DFT results

formula  symmetry  system  method  remark  WF [eV]  lab value
MgTaIr2 intermetallic  #123  (110) facet, 6.3 Å film  LDA  -  4.56  -
Y3Co2  -  (0001) film, about 12 Å thick, with Dy for the outermost Y  PBEsol  -  2.56  -
MgPdGa intermetallic  #62  (010) facet, 6.3 Å film  PBEsol  -  4.16  -
La2Y3  R-3m  (10-11) surface, 9.3 Å film  r2SCAN+SOC  -  3.00  -
PtAg3 intermetallic  #12  (010) facet, 7.1 Å film  PBEsol  -  4.55  -
SrPtIn intermetallic  #198  (001) facet, 3.5 Å film  r2SCAN+SOC  -  3.62  -
CuIn2Sn2  C2/c  (010) surface, 11.5 Å film  PBEsol  -  4.04  -
WNi3Zn2 intermetallic  #123  (101) facet, 10.3 Å film  r²SCAN  -  4.42  -
scandium nickel carbide (ScNiC2)  -  slab model of the (100) surface, about 8 Å thick  PBEsol  -  3.80  -
SrCaAuAg intermetallic  -  slab model of the (110) surface, about 8 Å thick  r²SCAN  -  2.68  -
SiAsS  -  neutral Va_Si in a sheet, 36-atom cell  PBEsol  -  5.36  -
ZrNi5Al4 intermetallic  #123  (110) facet, 4.1 Å film  r²SCAN  -  4.45  -
LaFeIrSi2  I-4m2  (100) surface, 6.1 Å film  PBEsol  doubtful  3.92  -
URu2Si2  I4/mmm  (100) surface, 6.2 Å film  r²SCAN  not the ground state  4.11  -
nickel silicide (NiSi2)  -  slab model of the (311) surface, about 15 Å thick, with Sn for the outermost Si  HISS  -  4.52  -
BaCaAu2 intermetallic  #123  (110) facet, 10.6 Å film  SOGGA  -  2.55  -
AuCrTe2  R-3m  (11-20) surface, 3.9 Å film  PBEsol+SOC  -  5.08  -
Sc2AsSe (11-20) surface  #166  3.8 Å film  r²SCAN  -  3.34  -
CuSn4 intermetallic  #125  (100) facet, 6.3 Å film  LDA  -  4.34  -
Sc2TiNbGe2  P-4m2  (001) surface, 14.6 Å film  PBEsol  -  2.93  -
Ti3Mo2Pt intermetallic  #65  (010) facet, 13.2 Å film  HSE06  -  4.25  -
YAgAl intermetallic  #187  (11-20) facet, 9.1 Å film  r2SCAN+D3(BJ)-ATM  doubtful: the cells may differ in a second way, such as a distortion that only some of them made, so their differences needn't come from the stated change  3.89  -
calcium palladium indium germanide (Ca3Pd2In3Ge)  #189  (10-10) facet, 6.6 Å film  HSE12s  -  2.95  -
α-Bi2Rh (010) surface  -  10.2 Å film  HSE06  -  4.33  -
BaZn2InSn intermetallic  -  slab model of the (100) surface, about 9 Å thick (on the ordered crystal's own axes), with Tl for the outermost In  PBEsol  -  3.59  -
Pt3Ga intermetallic  -  slab model of the (101) surface, about 9 Å thick, with Co for the outermost Pt  PBEsol  -  4.96  -
BaPt4Al4  I4/m  (101) surface, 8.2 Å film  PBEsol  -  4.25  -
Ta4Mo intermetallic  -  slab model of the (100) surface, about 11 Å thick ({210} on the underlying cubic axes)  PBEsol  -  4.07  -
SrCa4Mg intermetallic  #123  (101) facet, 11.6 Å film  r2SCAN+SOC  -  2.80  -
PtTe2  P63mc  sheet, 3 layers  r2SCAN+D3(BJ)  doubtful  4.36  PtTe2 (1T, P-3m1): work function 4.65 eV (single crystal, (001) face, ultraviolet photoelectron spectroscopy)
Ti2Rh3Cu intermetallic  -  slab model of the (10-10) surface, about 7 Å thick ({211} on the underlying cubic axes), with Au for the outermost Cu  HSEsol  -  4.32  -
Ni2Cu7 intermetallic  #162  (10-10) facet, 11.2 Å film  PBEsol  -  4.61  -